DFT results

## (112̄0) delta-Pd₂Al₃ surface, slab thickness = 4.2 Å
optPBE-vdW results
work function: 4.75 eV

## TiMo3 [Cmmm], (010) surface, 6.7 Å film
r2SCAN+SOC results
work function: 4.72 eV

## intermetallic Ti₅CuAl₄ [P4/mmm, no. 123]
EAM (force field) results
shear modulus (Hill average): 25.67 GPa
Young's modulus (Hill average): 69.22 GPa
elastic constant C11: 133.7 GPa
elastic constant C12: 44.18 GPa
elastic constant C13: 64.25 GPa
elastic constant C33: 82.77 GPa

## TiCo2Ga3 [Cmcm]
HSE06 results
remark: doubtful: the average over energy may be far from the value at the Fermi level itself, and can even change the other way
density of states within about 0.4 eV of the Fermi level: 0.445 states/eV per atom

## CoGe (cobalt germanide) [Pnma, no. 62], (001) face, slab thickness = 12.1 Å
MGGAC results
work function: 4.79 eV

## rock-salt AgBr [Fm-3m], (001) surface, 14.2 Å film
HSE06@PBE results
electron affinity: 4.28 eV
experiment: AgBr (Fm-3m): electron affinity = 3.5 eV (p-type)

## CsKNa₂Te₂ (cesium potassium sodium telluride) [C2/m, no. 12], Pb substitutional on Na (Pb_{Na}), 1/8 substitution
HSE06 results
remark: doubtful
calculated widest gap near the Fermi level: 1.288 eV

## CrRh3 [Pm-3m], (111) surface, 4.3 Å film
SevenNet-l3i5 (machine-learned potential) results
surface energy: 1.40 J/m2

## (111) intermetallic Cu₃Sn surface [Pm3̄m, no. 221], slab thickness = 6.6 Å
r2SCAN results
mean distance to the nearest neighbour: 2.618 Å
distance between the film's outermost nuclei: 4.958 Å
shortest distance between two atoms: 2.580 Å

## Ga₈P₅Sb₃ [R3, no. 146], neutral Sb antisite on the Ga site (Sb_{Ga}) (next to 4 P), 32-atom simulation cell, with respect to the elemental phases
LDA results
remark: doubtful: it includes the strain energy of another functional's geometry
formation energy: 0.66 eV

## intermetallic MgYIr₄ [F4̄3m, no. 216], Pt substitutional on Ir (Pt_{Ir}), 25% Pt doping
LDA results
density of states within about 0.4 eV of the Fermi level: 0.720 states/eV per atom

## Ag₂BiO₃ (silver bismuth oxide) [Pnn2, no. 34], Hg substitutional on Ag (Hg_{Ag}) (3-fold site), 1/8 substitution
SOGGA results
calculated widest gap near the Fermi level: 0.649 eV
calculated gap between filled and empty levels: 0.000 eV
experiment: undoped Ag2BiO3 (orthorhombic Pnn2): band gap = 1.25 eV (ceramic, spectroscopic ellipsometry)

## intermetallic Mn₃Fe₃Pt₂Ni₄ [P2/m, no. 10], neutral Ni antisite on the Mn site (Ni_{Mn}) (next to 4 Mn, 4 Ni and 4 Pt), 36 atoms/cell
PBEsol results
mean outward shift of the defect site's first shell of neighbours: -0.012 Å
largest shift of a host atom: 0.064 Å

## intermetallic PdPtCuAl [Fmmm, no. 69]
HSE06 results
calculated band gap: 0.00 eV

## intermetallic YCo₃Ga₂ [P6/mmm, no. 191], Zr substitutional on Y (Zr_{Y}) (6-fold site), 1/6 substitution
PBEsol results
density of states within about 0.4 eV of the Fermi level: 1.033 states/eV per atom
spin polarisation near the Fermi level: -22.37 %
net spin moment of the cell: 4.112 μB
largest spin moment on one atom: 0.695 μB

## (100) intermetallic Ni₃Cu₄ surface [C2/m, no. 12], slab thickness = 16.1 Å
r2SCAN+rVV10 results
magnetic moment: 0.21 μB/atom